Calculated properties

HSE06+D3(BJ) predicts that monoclinic ordered GaSe0.75S0.25 (Cm) (remark: doubtful: it includes the strain energy of another functional's geometry) has an energy of mixing ΔE_mix (reference states: GaSe and GaS, both in space group P-6m2) of 5.496 meV atom⁻¹.
hybrid DFT (HSE06) gives Al substituting for Ge (next to 3 S and 3 Te) in SnGe2STe2 (P3m1) (1 in 8) a theoretical largest spacing between adjacent energy levels near the Fermi level of 0.664 eV and a theoretical electronic gap between occupied and empty levels of 0.000 eV.
DFT (r2SCAN) predicts that orthorhombic Zn2Sr4La3Ba (Amm2) has a mean La–neighbor distance (13 nearest neighbors) of 3.811 Å.
DFT (r2SCAN) gives trigonal CoSrAsO6(11-20) (P312) (4.9 Å film) a conduction band minimum below the vacuum level of 6.17 eV.
r2SCAN+rVV10 gives Cl replacing Te (next to 3 As and 3 Sn) in trigonal Sn2As2Te5 (P-3m1) (1 in 20) a lattice parameter a of 4.243 Å, a unit-cell parameter c of 17.12 Å, an average distance from the dopant site to its 6 nearest neighbors of 3.102 Å and a change in cell volume per atom of -0.134 %.
vdW-DF2 gives the (110) surface of NbCo2Cu (Fm-3m) (4.1 Å film) an electronic DOS in a window of about ±0.2 eV centered on the Fermi energy of 1.059 states/eV per atom.
bond-order (force field) gives zinc-blende CdTe (F-43m) an atomic volume of 34.1 Å³/atom. Measurements on it find a volume of 34.01 Å³/atom (diffraction).
hybrid DFT (HSE06) gives a neutral O vacancy in LaCu2O4 (I41/a) (28-atom cell) an electronic DOS in a window of about ±0.4 eV centered on the Fermi energy of 0.058 states/eV per atom, a spin polarization around the Fermi energy of 27.84 %, a total spin moment ms of the cell of 6 μ_B and a highest spin magnetic moment among all atomic sites of 0.698 μ_B.
hybrid DFT (HSE06) gives orthorhombic SnIn7Rh2Ca2 (Pmm2) (middle pair) an electronic DOS in a window of about ±0.4 eV centered on the Fermi energy of 0.202 states/eV per atom.
BEEF-vdW predicts that hexagonal Al3PtTi2 (P63/mmc) has an electronic DOS in a window of about ±0.4 eV centered on the Fermi energy of 0.868 states/eV per atom, a spin polarization around the Fermi energy of -9.17 % and a highest spin magnetic moment among all atomic sites of 0.504 μ_B.
PBEsol+DMFT predicts that hexagonal Ni5Ir(10-10) (P-62m) (11.3 Å film) has a maximum PM-phase persistent d-shell moment of 0.546 μ_B, a highest instantaneous on-site magnetic moment of the d electrons of 1.064 μ_B and a QP mass enhancement of 1.987.
DFT (r2SCAN) gives monoclinic ZnRhCa (C2/m) a lattice parameter a of 9.175 Å, a b-axis length of 5.254 Å and a unit-cell parameter c of 5.670 Å.